DFT results

Ta$_{2}$AsP [Imm2] / rSCAN / volume per atom: 16.5 A^3/atom
Pb$_{2}$ZrHfO$_{6}$ [Pmm2], biaxially strained by -2% in the (001) plane / PBEsol / volume per atom: 14.0 A^3/atom
BiSb$_{3}$Se$_{3}$Te$_{3}$ [R3m] / PBE+D3(BJ) / a: 4.180 angstrom / c: 57.89 angstrom / D$_{calc}$: 6.789 g/cm^3 / mean nearest-neighbour distance: 2.950 angstrom
Si$_{7}$C [Amm2], biaxially strained by -2.4% in the (001) plane / r2SCAN / a: 3.556 angstrom / lattice parameter b: 7.178 angstrom / c: 10.57 angstrom / D$_{calc}$: 2.567 g/cm^3 / mean nearest-neighbour distance: 2.123 angstrom / minimum first-shell coordination distance d$_{min}$ of Si: 1.977 angstrom
TaFeAl$_{10}$ [P312] / PET-OMat-S (machine-learned potential) / G$_{H}$: 67.86 GPa / aggregate Young's modulus Y (VRH): 169.1 GPa / elastic modulus C$_{11}$: 189.3 GPa / elastic modulus C$_{12}$: 59.98 GPa / elastic modulus C$_{13}$: 73.42 GPa / elastic modulus C$_{33}$: 210.1 GPa
lanthanum vanadite (LaVO$_{3}$) [Pm$\bar{3}$m] / PBEsol (remark: not the ground state) / density of electronic states g(E) within roughly 0.2 eV on either side of the Fermi level: 0.554 states/eV per atom
Li2Lu [Fd-3m] / PBE+D3(BJ) / density of electronic states g(E) within roughly 0.2 eV on either side of the Fermi level: 0.820 states/eV per atom
Ti$_{3}$HfCP$_{3}$ [R3m] / revPBE / volume per atom: 14.9 A^3/atom
Mo$_{4}$GaSe$_{4}$S$_{4}$ [Cm], -1.5% [001] uniaxial strain / PBEsol / magnetic moment: 0.06 μ_B/atom
AgCu5Al2 [R-3m] / PBE / volume per atom: 13.4 A^3/atom
Co [Fm-3m] / PBE / elastic modulus C$_{12}$: 174.1 GPa / elastic modulus C$_{44}$: 145.1 GPa / largest local spin magnetic moment μ$_{spin}$: 1.641 μB / ν (Hill average): 0.295 / v$_{L}$ (polycrystal): 6.213 km s⁻¹ / shear sound speed (polycrystalline): 3.348 km s⁻¹ [observed: C12 160 GPa (298 K), C44 92 GPa (298 K), Poisson's ratio 0.337 (β (fcc), 298 K); Co (P63/mmc): longitudinal speed of sound 5.73 km/s (polycrystal), transverse speed of sound 3000 m/s; Co (cubic close-packed (fcc), nanocrystalline, Fm-3m): ordered moment 1.8 μB (film, 21.6 nm, for Co, 300 K, SQUID magnetometry)]
WMoS$_{2}$Se$_{2}$, sheet, uniaxial Δa/a$_{0}$ = +3.2% at fixed transverse dimensions, with a the shortest lattice vector / Stillinger-Weber (force field) (remark: without LO-TO splitting) / top zone-centre optical mode: 466 cm-1